Computed values

Cd₄OS₃ [Pmn2₁]
functional: SevenNet-l3i5 (machine-learned potential)
remark: without LO-TO splitting
highest phonon wavenumber at q = 0 (without LO–TO splitting): 364 cm⁻¹

ordered Cd₀.₇₅Hg₀.₂₅Te [Pm3̄m]
functional: r²SCAN
average volume per atom: 28.2 Å3/atom

BaRh2O6 [P-31m]
functional: r²SCAN
average volume per atom: 14.7 Å3/atom

Hf4N3 [C2/m], -3% biaxial strain in the (001) plane
functional: AM05
DOS within ~0.2 eV of E_F: 0.327 states/eV per atom

ordered PtSe₁.₇₅Te₀.₂₅ [P3m1]
functional: LDA
remark: doubtful: it relaxed to a cell whose proportions differ from the given one's by over 8%
DOS within ~0.4 eV of E_F: 0.311 states/eV per atom

FeCo4Cu3 [Pmmm]
functional: PET-OMat-S (machine-learned potential)
frequency of the lowest Γ-point optical mode (negative values denote imaginary frequencies): 134.2 cm⁻¹

strontium arsenide [Fdd2]
functional: GGA-PBEsol
mass density: 3.841 g/cc
mean distance to the closest neighbouring atom: 3.051 Å
unit-cell parameter a: 10.63 Å
lattice parameter b: 11.87 Å
lattice parameter c: 11.31 Å
shortest Sr nearest-neighbor distance: 3.043 Å

ordered ZnS₀.₅Se₀.₂₅Te₀.₂₅ [P4/mmm]
functional: r²SCAN
mass density: 5.848 g/cc
mean distance to the closest neighbouring atom: 2.568 Å
unit-cell parameter a: 3.772 Å
lattice parameter c: 10.62 Å
Zn-site bond length averaged over the 6 nearest neighbours: 2.663 Å

Ta7Pd [Pm-3]
functional: r²SCAN
incompressibility: 212 GPa

CrAl [Pm3̄m]
functional: OFR2
remark: not the ground state
DOS within ~0.2 eV of E_F: 0.390 states/eV per atom
Fermi velocity averaged over the Fermi surface: 4.373 10⁵ m/s
DOS spin polarization near E_F: -39.67 %
largest single-site spin moment (m_max): 2.632 μ_B

PuS [Pm-3m]
functional: mBEEF
average volume per atom: 20.2 Å3/atom
experiment: PuS (Fm-3m): volume 21.27 Å³/atom (diffraction)

NaCaLuH₆ [P6̄], under biaxial strain of +1.6% in the (112̄0) plane, other dimensions fixed
functional: MN15
calculated bandgap: 5.90 eV

BaAl₂NbO₆ [I4̄2m]
functional: LAK
DOS within ~0.2 eV of E_F: 0.383 states/eV per atom

ScAu [Pm3̄m]
functional: r²SCAN
incompressibility: 117 GPa

Mg4RhHg2Ag [R-3m]
functional: GGA-PBEsol
average volume per atom: 17.8 Å3/atom

FeCoNi2B4 [Pm], +3% uniaxial strain along [100]
functional: SCAN
DOS within ~0.2 eV of E_F: 0.423 states/eV per atom

ordered Cd₀.₅Hg₀.₅S₀.₂₅Se₀.₅Te₀.₂₅ [Amm2]
functional: PET-OMat-S (machine-learned potential)
incompressibility: 41 GPa

ordered MoReS₃.₅Se₀.₅ [P3m1]
functional: rVV10
average volume per atom: 18.8 Å3/atom

Ti₃C₂As [P6₃/mmc], -3% biaxial strain parallel to (101̄0)
functional: r²SCAN
calculated bandgap: 0.00 eV

Co₅Mo₃ [P4/mmm]
functional: SevenNet-l3i5 (machine-learned potential)
remark: not the ground state; doubtful: it relaxed to a cell whose proportions differ from the given one's by over 8%
C44: 97.51 GPa
ν_VRH: 0.401

VTi4S6Se4 [P3m1]
functional: rVV10
ΔH_f: -1.20 eV/atom

MoFeIr₂ [P4/mmm], -2.4% axial strain in the [001] direction
functional: HSE
average volume per atom: 13.2 Å3/atom

Mg3CrN4 [C2/m]
functional: HSE
average volume per atom: 11.5 Å3/atom

Mg₅BeNiS₈ [Immm]
functional: evGW@r2SCAN
calculated minimum direct band gap: 2.608 eV

Au₆Al [R3̄], under 5 GPa pressure
functional: OFR2
calculated bandgap: 0.00 eV

LaMnTiSi₂ [I4̄m2]
functional: r²SCAN
remark: doubtful
net magnetization: 0.44 μB/atom

C6H7NO3 [P21/m], at 3 GPa
functional: r2SCAN+D3(BJ)
electron effective mass: 2.53 mₑ

WCuAl [Imma]
functional: r²SCAN
DOS within ~0.2 eV of E_F: 0.281 states/eV per atom

CdAg4As2 [R-3m]
functional: PET-OMat-S (machine-learned potential)
ΔH_f: 0.09 eV/atom

ordered Mg₀.₇₅Hg₀.₂₅S₀.₇₅Se₀.₂₅ [Amm2]
functional: GGA-PBEsol
electron effective mass: 0.18 mₑ

C20H20AsF6O4S12 [P-1], at 1 GPa
functional: HSE06+D3(BJ)
average volume per atom: 11.1 Å3/atom
experiment: C20H20AsF6O4S12 (P-1) at ambient pressure: volume 12.47 Å³/atom (293 K, diffraction)

HgZn4S2Te3 [R3m], -0.5% biaxial strain in the (0001) plane
functional: BEEF-vdW
strain energy: 0.448 meV atom⁻¹
average in-plane stress (tensile positive): -0.400 GPa